First-principles data

orthorhombic Sr3Fe2O5 in Cmmm, orthorhombic
functional: r2SCAN+U
max. atomic moment: 3.37 μB
net magnetization: 0.00 T
energy of the lowest non-ferromagnetic order relative to the ferromagnetic state: -102 meV per magnetic atom
measured: Sr3Fe2O5 (Immm): ordered moment = 2.76 μB (for Fe, at 1.4 K, by neutron diffraction, on a powder)

PtIr2O6 in Pnma
functional: r2SCAN meta-GGA
E_form: -0.82 eV per atom